Calculated properties

Formula	Space group	System	Method	Volume [Å^3/atom]	measured
CsSnF3	Pm-3m	-	DFT (PBE)	22	CsSnF3 (P21/c): volume 22.72 Å³/atom (296 K, diffraction)
In5AlAs6	Cm	-1.5% uniaxial strain along [100]	DFT (PBE)	28	-
VMnAlC	P3m1	ordering with P3m1 symmetry, 33% of pairs unlike	DFT (PBE)	12	-
PdTe2	P-3m1	-	optB88-vdW	26	volume 23.90 Å³/atom (113 K, diffraction)
Ge<sub>4</sub>N<sub>4</sub>OS	Cm	-	MACE-MPA-0 (machine-learned potential)	15	-
NbNi<sub>9</sub>Al<sub>2</sub>	P4/mmm	uniaxial [100] strain of +0.75%	DFT (PBEsol)	11	-
Cd4S3Se	P3m1	-	PET-MAD-S 1.6 (machine-learned potential)	26	-
SnPb<sub>3</sub>Se<sub>4</sub>	Cmmm	(001) biaxial strain, ε = -0.75%	DFT (PBE)	29	-
AgYSi<sub>2</sub>O<sub>6</sub>	P4/mmm	at p = 4 GPa	PET-OMat-S (machine-learned potential)	9	-
ordered SrHf<sub>0.5</sub>Ti<sub>0.5</sub>O<sub>3</sub>	Amm2	(100) biaxial strain, ε = -1.5%	DFT (PBE)	13	-
B2 NiZn	-	-	SevenNet-l3i5 (machine-learned potential)	12	volume 12.30 Å³/atom (diffraction)
Ti<sub>3</sub>VSi<sub>4</sub>	Pmmm	uniaxial [100] strain of +2.4%	PET-OMat-S (machine-learned potential)	14	-